r2SCAN gives monoclinic GeSi11 [No. 5] (+2.25% shear deformation between [100] and [010]) a mean distance to the nearest neighbour of 2.349 Å, a shortest distance from Ge to its first shell of neighbours of 2.385 Å and a longest distance from Ge to its first shell of neighbours of 2.408 Å.
GW (G0W0 from PBE) gives Al2O3 [R-3] (+2% uniaxial strain along [0001], other dimensions held) a calculated smallest direct gap of 8.421 eV. In the lab, unstrained Al2O3 (sapphire, R-3c) shows a band gap of 8.86 eV (perpendicular orientation).
PBE predicts that orthorhombic ordered PbTi0.5Hf0.5O3 [No. 25] has a formation energy of -2.40 eV per atom.
PBE gives KLiTaNbO6 [R3] a mean electron effective mass of 0.88 electron masses.
GLLB-SC predicts that trigonal ordered SnS1.5Se0.5 [No. 156] (-3% equibiaxial strain in (11-20)) has a calculated band gap of 0.73 eV.
PBEsol predicts that cubic CaZrO3 (pressurized to 2.5 GPa) has a volume of 13.6 Å³ per atom. In the lab, CaZrO3 (Pm-3m) at ambient pressure shows a volume of 12.99 Å³/atom (diffraction).
GFN1-xTB (tight binding) predicts that rock-salt PbSe [Fm-3m] (-0.8% biaxial strain in the (110) plane) has a volume of 25.7 Å³ per atom. When unstrained PbSe (Fm-3m) is measured, the volume is 28.71 Å³/atom (diffraction).
SevenNet-l3i5 (machine-learned potential) gives delafossite EuCuO2 a volume of 17.0 Å³ per atom. As measured, EuCuO2 (R-3m) has a volume of 16.23 Å³/atom (diffraction).
CHGNet 0.3.0 (machine-learned potential) gives rhombohedral KNbO3 [R3m] (+1% uniaxial strain along [11-20]) a volume of 13.7 Å³ per atom. As measured, unstrained KNbO3 (P4mm) has a volume of 12.98 Å³/atom (diffraction).
MACE-MPA-0 (machine-learned potential) gives cubic Ag-Ni-Sn compound Ag2NiSn [No. 216] a bulk modulus of 99 GPa.
HSE06 gives orthorhombic chromium vanadium oxide (CrVO4) [No. 74] a net magnetic moment of 0.50 μB per atom.
PBEsol predicts that trigonal Hg2Cd4Se3Te3 [No. 156] has a density of 6.488 g/cm³, a mean distance to the nearest neighbour of 2.698 Å, a lattice constant a of 4.459 Å, a lattice constant c of 21.86 Å and a mean distance from the Cd site to its 4 nearest neighbours of 2.720 Å.